## CoNiCu3 in Fmm2, Fmm2 order
PET-OMat-S (machine-learned potential) results
cell volume per atom: 11.4 Å³/atom

## LiO2Br in Cmcm
rev-vdW-DF2 results
cell volume per atom: 14.8 Å³/atom

## CCl3F3Si in C2/m, at 6 GPa
BEEF-vdW results
cell volume per atom: 17.0 Å³/atom
measured: CCl3F3Si (C2/m) at ambient pressure: volume 21.24 Å³/atom (diffraction)

## Cd2InSbO6 in R3, +0.75% uniaxial strain along [0001]
HSE06 results
cell volume per atom: 12.6 Å³/atom

## Ti3Mo5 in Pbam
PBEsol results
cell volume per atom: 15.4 Å³/atom

## Mg4La2AuAg in Amm2, +2.4% biaxial strain in the (010) plane
PET-MAD-S 1.6 (machine-learned potential) results
cell volume per atom: 25.1 Å³/atom

## Hf4Ru5Zn in P4/mmm
HSE06 results
cell volume per atom: 16.2 Å³/atom

## OsAsP in P2/m
PBEsol results
cell volume per atom: 15.7 Å³/atom